Computed values

compound	symmetry	system	theory	calculated band gap [eV]	expt.
A15 Nb<sub>3</sub>Si	-	+1% uniaxial strain along [110]	PBEsol	0.00	unstrained Nb3Si (Pm-3n): band gap 0 eV (a metal, no gap)
Lu2BiSbO6	R3	-1% biaxial strain in the (0001) plane	SCAN0	4.85	-
fluorite CaF<sub>2</sub>	-	-	DD-RSH-CAM	13.56	band gap 12.0 eV (approximate value)
VSnO4	Cmmm	-	PBE0	3.53	-
hexagonal K<sub>2</sub>Be<sub>2</sub>PAs	P-6m2, hexagonal	-	HSE06	1.62	-
SrAgRhH6	F-43m	on the lattice of CaAgRhH6	PBEsol+SOC	2.17	-
tetragonal CuHg<sub>2</sub>GaTe<sub>4</sub>	I-42m, tetragonal	-	HSEsol	0.62	-
orthorhombic SiSe<sub>2</sub>	Ibam, orthorhombic	at 2 GPa	HSE06+D3	2.43	SiSe2 (phase not stated) at ambient pressure: band gap 2.4 eV
Li2PbGeSe3S	Cm	-	rSCAN	2.02	-
α-quartz SiO<sub>2</sub>	P3<sub>2</sub>21, trigonal	+2% biaxial strain in the (0001) plane	SCAN+rVV10	6.41	unstrained SiO2 (hexagonal, P3121): band gap 8.9 eV (direct)
cubic FrCsAgAlCl<sub>6</sub>	F-43m, cubic	-	HSE06	3.77	-
Rb2CdF2I2	I4/mmm	-1.5% biaxial strain in the (001) plane, other dimensions held	CAM-B3LYP	6.38	-
orthorhombic SrLaIr	Cmcm, orthorhombic	on the lattice of SrLaCo	HSE06	0.00	-
tetragonal SrPt<sub>2</sub>GeAl	I-4m2, tetragonal	-	MS0	0.00	-
orthorhombic InZn	Pmmn, orthorhombic	-	PBEsol	0.00	-
hexagonal MgMoN<sub>2</sub>	P6<sub>3</sub>/mmc, hexagonal	-	HSE06	1.27	-
trigonal Rh<sub>3</sub>Ag<sub>2</sub>Sb	P-3m1, trigonal	+1.2% biaxial strain in the (0001) plane	HSE06	0.00	-
monoclinic In<sub>2</sub>TiF<sub>6</sub>	C2/m, monoclinic	+3% shear strain between [001] and [010]	HSE06	2.18	-
Mg4ZnS2Se3	Imm2	+1.5% biaxial strain in the (001) plane, other dimensions held	LDA	2.07	-
WTiS2Se2	R3m	on the lattice of WSnS2Se2	rev-vdW-DF2	0.00	-
B1 TaC	-	+3% uniaxial strain along [111], other dimensions held	N12	0.00	-
trigonal MgCd<sub>2</sub>Sb<sub>2</sub>	P-3m1, trigonal	-	WC	0.00	-
rhombohedral Y<sub>3</sub>InS<sub>6</sub>	R3, rhombohedral	-	GW (G0W0@HSE06)	3.41	-
MgGeAs2	I-42d	-	LDA	0.73	-